DFT results

CoAgAsO4 (I-4, tetragonal) by r2SCAN+U → formation energy -1.18 eV per atom
PbCuTb (P63mc, hexagonal) by r²SCAN → formation energy -0.53 eV per atom
PdCdCl4 (P21/c, monoclinic) by r2SCAN+rVV10 → formation energy -1.03 eV per atom
NpSc2Rb2Se6 (C2/m, monoclinic) by r2SCAN+rVV10 → formation energy -1.81 eV per atom
In5Bi3 (Cmmm) by r2SCAN+rVV10 → formation energy 0.08 eV per atom
PuSc3Y2S6 (C2/m, monoclinic) by r²SCAN → formation energy -2.17 eV per atom
Au3ZnGa (P21/m) by r²SCAN → formation energy -0.15 eV per atom
LuFrO2 (P63/mmc, hexagonal) by r²SCAN → formation energy -2.75 eV per atom
C10H18O4 (P21/c, monoclinic) by r2SCAN+rVV10 → formation energy -0.42 eV per atom
Cu2MgYSi2 (P-3m1, trigonal) by r²SCAN → formation energy -0.48 eV per atom
Ca2CoB2O6 (C2/m, monoclinic) by r2SCAN+U → formation energy -2.78 eV per atom
RaCoF6 (C2/m) by r2SCAN+U → formation energy -2.77 eV per atom
CoNaCs2O4 (P21/m, monoclinic) by r2SCAN+U → formation energy -1.35 eV per atom
PaCu2Cs2S4 (C2/m, monoclinic) by r2SCAN+rVV10 → formation energy -1.34 eV per atom
Ga2Fr2Sb2O7 (P-3m1, trigonal) by r²SCAN → formation energy -1.81 eV per atom
Co2SrO4 (Pmmn, orthorhombic) by r2SCAN+U → formation energy -1.83 eV per atom
NpNa3F7 (Cm, monoclinic) by r²SCAN → formation energy -3.45 eV per atom
Rb2SiP4O13 (P-1, triclinic) by r²SCAN → formation energy -2.48 eV per atom
Al3Ni4Ta (R-3m, rhombohedral) by r²SCAN → formation energy -0.54 eV per atom
Al2ZnMg2 (P4/mbm, tetragonal) by r²SCAN → formation energy 0.04 eV per atom
Bi3Sn3Ca2 (P-62m, hexagonal) by r2SCAN+rVV10 → formation energy -0.37 eV per atom
PtCo2Cr (P4/mmm, tetragonal) by r²SCAN → formation energy -0.08 eV per atom
K6InS4 (P63mc) by r2SCAN+rVV10 → formation energy -1.19 eV per atom
La2Pt5Si (Imm2) by r²SCAN → formation energy -1.10 eV per atom
SnSrS2 (P21/c, monoclinic) by r2SCAN+rVV10 → formation energy -1.51 eV per atom
LaSr2NaS4 (P2/m, monoclinic) by r2SCAN+rVV10 → formation energy -2.29 eV per atom
ordered Ba3AuI1.5Br0.5 (C2/m, monoclinic) by r2SCAN+rVV10 → formation energy -1.38 eV per atom
Sn4In3AgBa2 (P-4m2, tetragonal) by r²SCAN → formation energy -0.43 eV per atom
Li4AsF (Cmc21) by r²SCAN → formation energy -1.55 eV per atom
Os2La10I15 (P-1, triclinic) by r2SCAN+rVV10 → formation energy -1.46 eV per atom
BiSrBaAt (R3m, rhombohedral) by r2SCAN+rVV10 → formation energy -1.43 eV per atom
Ni2MnIn (I4/mmm) by r²SCAN → formation energy -0.21 eV per atom [expt.: Ni2MnIn (Fm-3m): formation enthalpy -98 kJ/mol, or -0.254 eV per atom (give or take 0.021, by direct reaction calorimetry)]